Within r2SCAN meta-GGA, Ta4Ni2Rh7Pt7 (space group P4/mmm) is found to have a volume of 14.5 Å³/atom.
Within r2SCAN meta-GGA, the (101) face of MnNi3Pt4 (space group I4/mmm, #139) is found to have a surface energy of 1.75 J/m2.
Within r2SCAN meta-GGA, CoTe2 (space group Pbcn, #60) is found to have a volume of 22.3 Å³/atom. In the lab, CoTe2 (Pnnm) shows a volume of 21.60 Å³/atom (diffraction).
The (13-1) face of Cu2AuO4 (space group C2/c, #15) was studied in r2SCAN+U+rVV10, where its surface energy equals 1.43 J/m2.
MgTa6S3 (space group I4/mmm) (face: (0 0 1)) was studied in r2SCAN+rVV10, where its mean surface energy of the equilibrium shape equals 0.70 J/m², its share of the equilibrium shape on its main form of face equals 73 %, its flatness of the equilibrium shape equals 5.54, its elongation of the equilibrium shape equals 1, its sphericity of the equilibrium shape equals 0.59 and its formation energy of a 5 nm particle equals -0.518 eV per atom.
CoHfO3 (space group R-3, #148) was studied in r2SCAN+U, where its bulk modulus equals 175 GPa.
The (11-20) face of 2H-YCuO2 (against: GaAs) was studied in r2SCAN+rVV10, where its semilocal ionisation energy equals 4.21 eV and its semilocal electron affinity equals 1.27 eV.
CsSc12Si2Te12 (space group P2/m, #10) was studied in r2SCAN+rVV10, where its net moment equals 0.00 μB/atom.
The (131) surface of TaPt2 (space group Cmcm) was studied in r2SCAN meta-GGA, where its work function equals 4.96 eV.
CoTi4(PO4)6 (space group R-3, #148) was studied in r2SCAN+U, where its shear modulus equals 58 GPa and its Young's modulus equals 149 GPa.
RuZn6 (space group Fm-3m, #225) was studied in r2SCAN meta-GGA, where its shear modulus equals 55 GPa and its Young's modulus equals 143 GPa.
Within HSE06 hybrid DFT, Al2(CN2)3 (space group R-3c, #167) is found to have a computed least direct gap of 4.21 eV.
ZnBeSi2N4 (space group Pmc2_1, #26) was studied in HSE06 with spin-orbit coupling where it matters, where its mean electron mass equals 0.49 m_e.
Within HSE06 hybrid DFT, LiY2AgTe4 (space group P-4) is found to have a computed band gap of 1.39 eV.
The (0001) face of Mo3N3H (space group P321, #150) (alternative termination) was studied in r2SCAN meta-GGA, where its surface energy equals 0.12 J/m2.
Within DFT-LDA, the (211) face of PdIn (space group Pm-3m, #221) is found to have a work function of 4.75 eV.